Calculated properties

When Al7P3As2Sb2 in R3m (on the lattice of Ga7P3As2Sb2) is calculated with r²SCAN, the ⟨d_NN⟩ is 2.436 angstrom and the average nearest-neighbor distance at the 4-coordinate Al site is 2.477 angstrom. We ran LDA on In4AlSb2P3 in Cm (remark: doubtful: the gap is so narrow that the bands may be inverted) and found that its hole effective mass (harmonic mean over directions) is 0.087 m_e. When cubic TlMgF₃ in Pm3̄m, #221 is calculated with N12, the computed energy band gap is 4.40 eV. When rhombohedral Ga₄BP₄Sb in R3m, #160 (P = 12 GPa) is calculated with OFR2, the V/N is 17.7 Å³/atom. We ran r²SCAN on monoclinic Al₂GaAsP₂ in Cm, #8 (remark: doubtful) and found that its electron effective mass m* is 0.33 m_e. When trigonal Al₂InP₃ in P3m1, #156 is calculated with PBEsol on HSE06 bands+SOC, the 300 K ab-plane hole mobility μ_h is 153.2 cm²/Vs, the 300 K hole mobility along the crystallographic c axis is 19.68 cm²/Vs, the average hole mobility in the strained plane at 300 K is 153.2 cm²/Vs and the out-of-plane hole mobility at 300 K (normal to the strain plane) is 19.68 cm²/Vs. We ran EAM (force field) on tetragonal Au₄Pt in I4/m, #87 (ε_biax = +1.5% in the (100) plane, all other strains zero) and found that its strain energy is 9.068 meV atom⁻¹ and its half-trace of the in-plane stress tensor (compression negative) is 5.036 GPa. We ran MACE-MPA-0 (machine-learned potential) on tetragonal TaSiAs in P4/nmm, #129 and found that its formation energy is -0.52 eV/atom. When tetragonal mercury gallium selenide in P4̄2m, #111 is calculated with LDA, the frequency of the lowest Γ-point optical mode (negative values denote imaginary frequencies) is 44.29 cm^-1. We ran r2SCAN-L on SiGeO4 in Cc (+1.6% biaxial strain in the (001) plane, other dimensions held) and found that its strain energy is 0.936 meV atom⁻¹ and its half-trace of the in-plane stress tensor (compression negative) is 1.471 GPa. When tetragonal Ga₆P₅As in P4̄m2, #115 is calculated with SCAN+rVV10, the computed energy band gap is 1.66 eV. When RuGa2 in Fddd is calculated with PBEsol, the V/N is 13.8 Å³/atom. When tetragonal AgCo₂Y in P4/mmm, #123 is calculated with MACE-MPA-0 (machine-learned potential), the c44 is 67.64 GPa, the ν_H is 0.330, the polycrystalline longitudinal elastic wave velocity v_l is 4.468 km/s, the transverse sound velocity v_t of the polycrystalline aggregate is 2.253 km/s and the Debye temperature Θ_D from the average sound velocity is 297.0 K. When rhombohedral Zn₂HgMgS₄ in R3m, #160 is calculated with PBEsol (remark: doubtful), the mean clamped-ion dielectric constant is 6.371, the direction-averaged lattice contribution to the thermal conductivity at 300 K is 2.802 W/(m·K), the 300 K lattice thermal conductivity (LTC) transverse to the c axis is 3.867 W/(m·K), the average lattice thermal conductivity of the isotopically pure crystal at 300 K is 2.890 W/(m·K) and the static refractive index n(0) averaged over directions is 2.524. When stannite CZTSe (-1% biaxial strain parallel to (110)) is calculated with r2SCAN+D3(BJ), the V/N is 22.4 Å³/atom. As measured, unstrained Cu2ZnSnSe4 (I-42m) has a volume of 22.93 Å³/atom (diffraction). We ran LDA on orthorhombic Cu₂LiCsBr₄ in I222, #23 and found that its electron effective mass m* is 0.51 m_e. When monoclinic Au₄ScY in C2/m, #12 is calculated with PET-OMat-S (machine-learned potential), the G_Hill is 43.17 GPa, the VRH Young's modulus is 114.0 GPa, the ν_H is 0.320, the polycrystalline longitudinal elastic wave velocity v_l is 3.576 km/s, the transverse sound velocity v_t of the polycrystalline aggregate is 1.839 km/s and the Debye temperature Θ_D from the average sound velocity is 225.9 K. We ran HSE06 on SrYZn2Ga2 in P-3m1 and found that its formation energy is -0.54 eV/atom. We ran PBEsol+SOC on tetragonal AuNi₂Pt₃ in P4/mmm, #123 (P = 5 GPa) and found that its magnetic moment per atom is 0.29 Bohr magnetons per atom. We ran mBEEF on tetragonal InZnNbHf in P4mm, #99 and found that its density of states within about 0.2 eV of the Fermi energy is 0.556 states/eV per atom and its average Fermi velocity is 4.012 10⁵ m/s. When orthorhombic PtIrMnV in Pmmm, #47 is calculated with PBEsol (remark: doubtful), the frequency of the lowest Γ-point optical mode (negative values denote imaginary frequencies) is 102.2 cm^-1. When orthorhombic Nb₂VCN₂ in Amm2, #38 is calculated with AM05, the V/N is 10.2 Å³/atom. When trigonal B₃PAsSb in P3m1, #156 is calculated with PBEsol, the static relative permittivity is 10.7. We ran HSE12s on Cu3Pt in R-3m (on the lattice of Cu3Ni) and found that its computed energy band gap is 0.00 eV. As measured, unstrained Cu3Pt (disordered fcc (A1), Fm-3m) has a band gap of 0 eV (metallic, no gap). When tetragonal titanium orthosilicate in I4₁md, #109 is calculated with r²SCAN, the density ρ is 4.266 g/cc, the ⟨d_NN⟩ is 1.787 angstrom, the unit-cell parameter a is 6.180 angstrom, the lattice constant c is 5.705 angstrom and the average distance between Ti and its 6 nearest neighbours is 1.940 angstrom. We ran PBEsol on cubic Rb₃SeF in Pm3̄m, #221 and found that its V/N is 30.4 Å³/atom. We ran GFN1-xTB (tight binding) on orthorhombic Al₂Ga₂PAs₃ in Fmm2, #42 (-0.75% biaxial strain parallel to (001)) and found that its strain energy is 0.709 meV atom⁻¹ and its half-trace of the in-plane stress tensor (compression negative) is -0.686 GPa. When trigonal ordered ZnS₀.₅Te₀.₅ in P3m1, #156 (ε_biax = +2.4% in the (112̄0) plane, all other strains zero) is calculated with Stillinger-Weber (force field), the frequency of the lowest Γ-point optical mode (negative values denote imaginary frequencies) is 26.63 cm^-1. We ran PBEsol on cubic Al₂Sc₆NO in Fm3̄m, #225 and found that its K_0 is 113 GPa. When tetragonal RhPdCaP₂ in I4̄m2, #119 is calculated with r2SCAN+SOC, the density of states within about 0.2 eV of the Fermi energy is 0.476 states/eV per atom. We ran DD-r2SCANH+SOC on Zn2Cd3S3Te2 in C2 and found that its computed energy band gap is 2.15 eV. We ran MACE-MPA-0 (machine-learned potential) on monoclinic ZnCd₃Mg₂O₆ in C2, #5 and found that its frequency of the lowest Γ-point optical mode (negative values denote imaginary frequencies) is 55.90 cm^-1.